Compound, Symmetry, System, Functional, Remark, Result, lab value
TaRh, Pmma, "(100) surface, 6.8 Å film", PBEsol+SOC, -, work function 4.78 eV, -
silver metaborate, No. 15, -, HSE, -, calculated band gap 3.27 eV, -
CdZnSeTe, I212121, "neutral Te-on-Zn antisite, 32-atom cell", HSE, -, calculated widest gap near the Fermi level 1.292 eV; calculated gap between filled and empty levels 1.292 eV, -
TiCo2Al3(110), No. 123, 4.0 Å film, GGA-PBEsol, doubtful, density of states within about 0.2 eV of the Fermi level 0.774 states/eV per atom; spin polarisation near the Fermi level -28.23 %; largest spin moment on one atom 0.694 μB, -
LaNi2O4, No. 15, "lanthanum-site potassium, 1 in 4", GGA-PBEsol, doubtful: it relaxed to a cell whose proportions differ from the given one's by over 8%, density of states within about 0.4 eV of the Fermi level 0.621 states/eV per atom; spin polarisation near the Fermi level -63.07 %; net spin moment of the cell 6 μB; largest spin moment on one atom 0.554 μB, -
Cs4PtO4, C2/m, "(010) surface, 6.6 Å film", HSE, -, ionization potential 2.39 eV, -
Ti2Mo2S7Te, No. 156, "titanium-site indium (3-fold site), 1 in 8", r²SCAN, doubtful: it includes the strain energy of another functional's geometry, substitution energy 3.11 eV, -
Zr2Ti2NbN5, No. 160, "neutral zirconium vacancy (site 2 of 2), 40-atom cell, from the pure elements", HSE, doubtful: it includes the strain energy of another functional's geometry, defect formation energy 2.49 eV, -
La4CuZn, P4/mmm, "(110) surface, 7.9 Å film", GGA-PBEsol, -, density of states within about 0.2 eV of the Fermi level 1.179 states/eV per atom, -
CaAl2S2Se2, No. 66, -, evGW0@r2SCAN, -, calculated widest gap near the Fermi level 4.842 eV; calculated gap between filled and empty levels 4.842 eV, -
Pt5PdCu6(001), No. 10, 6.5 Å film, HSE12s, -, calculated band gap 0.00 eV, -
Ti3C2O, C2/m, "Sn substituting for Ti (site 1 of 2), 1 in 18", HSEsol, -, density of states within about 0.4 eV of the Fermi level 0.240 states/eV per atom, -
W4MoS10, R3m, "neutral W vacancy (site 4 of 4), 45-atom cell, from the pure elements", TM, doubtful: it includes the strain energy of another functional's geometry, defect formation energy 6.11 eV, -
Gd2O3, Ia-3, -, HSE, -, calculated widest gap near the Fermi level 5.009 eV; calculated gap between filled and empty levels 5.009 eV; largest spin moment on one atom 6.878 μB, band gap = 5.5 eV
Ti5Se4, I4/m, "(101) surface, 6.5 Å film", r2SCAN+D3(BJ)-ATM, -, surface energy 1.62 J/m², -
Mg2Nb2O7, No. 12, -, optPBE-vdW, -, hole mass (harmonic mean over directions) 1.586 m_e, -
Mg4IrPdIn2, No. 187, "neutral iridium vacancy, 32-atom cell, from the pure elements", SG4, doubtful: it includes the strain energy of another functional's geometry, defect formation energy 1.50 eV, -
YTaSe4, No. 15, -, r2SCAN-L, doubtful: it includes the strain energy of another functional's geometry, energy of formation -1.24 eV per atom, -
V2Ni3(100), No. 63, 19.0 Å film, HSE, -, density of states within about 0.2 eV of the Fermi level 0.390 states/eV per atom; spin polarisation near the Fermi level 10.16 %; largest spin moment on one atom 1.473 μB, -
UAsS(100), No. 129, 9.5 Å film, SevenNet-0 (machine-learned potential), -, surface energy 0.92 J/m², -
In2SbAsS6Se2, No. 1, -, PBEsol+D3(BJ), -, calculated band gap 1.64 eV, -
In5AlAs2Sb4, No. 1, -, r²SCAN, -, lattice constant a 4.479 Å; lattice constant b 8.981 Å; lattice constant c 10.05 Å, -
InAl7As7Sb, No. 8, "arsenic-site phosphorus (site 1 of 7), 1 in 21", r²SCAN, -, substitution energy -0.14 eV, -
Zr5S8, R-3m, -, GFN1-xTB (tight binding), doubtful: it relaxed to a cell whose proportions differ from the given one's by over 8%, density of states within about 0.4 eV of the Fermi level 2.400 states/eV per atom, -
Zn2Ge2SbAs3, C2, -, GGA-PBEsol, -, volume 23.8 Å³ per atom, -
TiZr2TaSe8, C2/m, "Br substituting for Se (site 1 of 4), 1 in 16", r²SCAN, doubtful: it includes the strain energy of another functional's geometry, substitution energy -0.34 eV, -
ilmenite-type magnesium metagermanate(10-11), No. 148, 8.2 Å film, r²SCAN, -, calculated smallest direct gap 3.084 eV, "bulk MgGeO3 (Pbca): optical gap = 5.68 eV (polycrystal, 295 K, diffuse reflectance)"
Ca3Mg2Cu2P4, No. 164, "neutral antisite copper on the phosphorus sublattice (7-fold site), 33-atom cell, from the pure elements", PBEsol+D3, doubtful: it includes the strain energy of another functional's geometry, defect formation energy 4.18 eV, -
RbKCu2H4, No. 216, -, LDA, -, volume 13.0 Å³ per atom, -
Mg3Cd3SSe5, No. 8, -, DSH, -, calculated widest gap near the Fermi level 3.248 eV; calculated gap between filled and empty levels 3.248 eV, -
Ba3Pt7Cu2, No. 166, "neutral copper vacancy, 36-atom cell, from the pure elements", r²SCAN, -, defect formation energy 0.73 eV, -
Y6In2N(111), No. 225, 22.1 Å film, r²SCAN, -, mean distance to the nearest neighbour 2.603 Å; distance between the film's outermost nuclei 19.76 Å; shortest distance between two atoms 2.348 Å, -